## orthorhombic calcium fluoride(001) slab [Pnma, orthorhombic], 3.5 Å film
PBE0@PBE results
calculated band-gap energy: 10.30 eV
measured: bulk CaF2 (Fm-3m): band gap 12.0 eV

## clinopyroxene magnesium metagermanate
HSE06@PBE results
calculated band-gap energy: 4.32 eV
measured: MgGeO3 (Pbca): optical gap 5.68 eV (polycrystal, 295 K, diffuse reflectance)